First-principles data

Calculations on HfIrSn in F-43m with r2SCAN meta-GGA yield a formation enthalpy of -0.82 eV atom⁻¹. Calculations on Cs2SnBrCl3I2 in Aem2 with GW (G₀W₀@HSE06) yield a calculated electronic band gap of 3.49 eV. Calculations on ZnAl2S2TeSe in P1 (on the lattice of ZnGa2S2TeSe) with r2SCAN meta-GGA yield a reciprocal of the direction-averaged inverse hole effective mass of 0.992 m_e and a median energy of optical excitations of 6.157 eV. Calculations on TaRuCo2 in I4/mmm with DFT (PBEsol) yield a formation enthalpy of -0.18 eV atom⁻¹. Calculations on Co3Pt2 in P-3m1 (+1.5% biaxial strain in the (0001) plane) with DFT (PBEsol) (remark: doubtful) yield a DOS within ~0.2 eV of E_F of 1.042 states/eV per atom, a largest local magnetic moment (spin contribution) of 1.877 μB and an energy relative to the unstrained structure of 8.980 meV per atom. Calculations on AgTl5 in I4/mcm with DFT (PBEsol) (remark: without LO-TO splitting) yield a highest Γ-point phonon frequency of 100 cm⁻¹. With r2SCAN meta-GGA, we obtain for Cu2InAlS2Se2 in P1 (at 3 GPa) a volume per atom of 20.5 Å³ per atom. With DFT (PBEsol), we obtain for Mg2SnSiN4 in I-42m a volume per atom of 12.1 Å³ per atom. Calculations on C2H8MnN2O4Te2 in P2_1/c (at 8 GPa) with DFT-LDA yield a largest local magnetic moment (spin contribution) of 4.326 μB. With DFT (PBEsol), we obtain for Ca2ZnTe3 in Immm a conduction-band effective mass of 0.88 m_e. With HISS, we obtain for TiIn3C3 in P6_3/mmc (on the lattice of ScIn3C3) a net magnetization of 0.14 μB/atom. With SevenNet-0+D3(BJ) (machine-learned potential), we obtain for MgHg4S5 in P63mc a bulk modulus B_0 of 53 GPa. Calculations on WMoSSe2Te in P3m1 (+1% biaxial strain in the (0001) plane) with r²SCAN+D3(BJ) yield an a-axis length of 3.354 Å, a lattice parameter c of 26.19 Å, a ρ of 7.774 g/cc, an average nearest-neighbor distance of 2.556 Å, a d_min(Se–first shell) of 2.538 Å and a maximum distance from Se to its first-shell neighbors of 2.542 Å. With r²SCAN+D3(BJ), we obtain for SbPSe in P4/nmm a volume per atom of 22.3 Å³ per atom. With HSE06 hybrid DFT, we obtain for Sr2PtCoSi2 in P-4m2 a calculated electronic band gap of 0.00 eV. Calculations on CsTlSe in P4/nmm with rMS-RPBEl yield an energy at which optical absorption first reaches 10 per micrometre of 2.710 eV, an optical reflectivity at a wavelength of 589 nm of 23.35 %, a refractive index at 589 nm of 2.845, an extinction coefficient κ (λ = 589 nm) of 0.248, a refractive index at 193 nm of 1.402 and an extinction coefficient κ (λ = 193 nm) of 0.823. With HSE06 hybrid DFT, we obtain for Rh2ZnPdBi8 in I4/mmm a formation enthalpy of -0.23 eV atom⁻¹. With MVS, we obtain for C6H4S4 in P-1 (at 3 GPa) a reciprocal of the direction-averaged inverse hole effective mass of 1.815 m_e. Calculations on ZrTl6 in Fm-3m (on the lattice of ZrIn6) with DFT-LDA yield a calculated electronic band gap of 0.00 eV. Calculations on Fe5Co2Ni5 in C2/m (+1.12% shear strain between [010] and [001]) with HSEsol yield a calculated electronic band gap of 0.00 eV. Calculations on baddeleyite-type scandium oxide fluoride (+1% biaxial strain in the (001) plane) with r2SCAN meta-GGA yield a volume per atom of 11.7 Å³ per atom. Experimentally, unstrained ScOF (P21/c) has a volume of 11.46 Å³/atom (diffraction). Calculations on SmScP2 in R-3m with r2SCAN meta-GGA yield a volume per atom of 21.9 Å³ per atom. With WC, we obtain for V2MnRu3 in P4/mmm (remark: not the ground state) a formation enthalpy of -0.14 eV atom⁻¹. Calculations on Zr3Hf2S7Se3 in P3m1 with PET-OMAD-S+D3(BJ) (machine-learned potential) yield an elastic constant C44 of 21.24 GPa and a Hill-averaged Poisson ratio of 0.216. With HSE06 hybrid DFT, we obtain for CaIn2Pb in P4/mmm a calculated electronic band gap of 0.00 eV. With r2SCAN meta-GGA, we obtain for Zr2Pt3 in I4/mmm a calculated electronic band gap of 0.00 eV. With HSE06 hybrid DFT, we obtain for Ca2RuCoSn4 in Amm2 (+1.5% biaxial strain in the (001) plane) a calculated electronic band gap of 0.00 eV. With r2SCAN meta-GGA, we obtain for Cr3Mo3Si2 in R-3 (at 2.5 GPa) a dilatation ΔV/V of -0.930 %. With PET-OMAD-S (machine-learned potential), we obtain for Y2Mn2Ga2B in C2/m (+0.5% biaxial strain in the (100) plane) a volume per atom of 16.4 Å³ per atom. With GAM, we obtain for Pb3S2Se in C2/c (remark: doubtful) a conduction-band effective mass of 0.19 m_e. Calculations on IrAgCu2Al4 in P3m1 with DFT (PBEsol) yield a DOS within ~0.2 eV of E_F of 0.233 states/eV per atom. Calculations on Al2B3P4As in R3m (-3% biaxial strain in the (0001) plane) with HSE06 hybrid DFT yield a calculated direct band gap of 2.036 eV.